Calculated properties

* AlGa₂P₃ [P3m1, No. 156], biaxial ε∥ = +2.4%, (0001) plane: GFN1-xTB (tight binding) cell volume per atom 23 Å³/atom
* AsCd [Pbca, No. 61]: r2SCAN cell volume per atom 24 Å³/atom
* BaSrTi2O6 [Fm-3m]: PBE cell volume per atom 13 Å³/atom
* ordered WSe₁.₅S₀.₅ [Cm, No. 8], biaxial ε∥ = -3%, (100) plane: PBE+D3(BJ) cell volume per atom 18 Å³/atom
* F₆KTeTl [P4₂/mmc, No. 131], at 3 GPa: LDA cell volume per atom 15 Å³/atom
* Li₃Se₂TaTe₂ [Cc, No. 9]: MACE-MPA-0 (machine-learned potential) cell volume per atom 34 Å³/atom
* Cs₂S₃ [Cmc2₁, No. 36]: LDA cell volume per atom 30 Å³/atom; vs experiment: volume 34.21 Å³/atom (diffraction)
* Ti5Ga4 [P63/mcm], +3% uniaxial strain along [0001]: r2SCAN cell volume per atom 16 Å³/atom; vs experiment: unstrained Ti5Ga4 (P63/mcm): volume 16.21 Å³/atom (diffraction)